Computed values

Formula & Space group & Method & Result & observed \\
\hline
Dy$_3$FeGaS$_7$ (dysprosium iron gallium sulfide) & No. 173 & DFT-r2SCAN & field gradient Vzz (Fe) 15.4 ×10²¹ V/m²; field gradient's asymmetry (Fe) 0.11; field gradient Vzz (Ga) -0.39 ×10²¹ V/m²; field gradient's asymmetry (Ga) 0.50; quadrupole coupling size (Ga) 1.62 MHz; highest NQR line (Ga) 0.841 MHz & - \\
trigonal Te & P3121 & r²SCAN+rVV10 & field gradient Vzz (Te) -60.0 ×10²¹ V/m²; field gradient's asymmetry (Te) 0.34 & field gradient asymmetry = 0.64 (for Te, at 4.2 K, by Mössbauer spectroscopy, on a single crystal) \\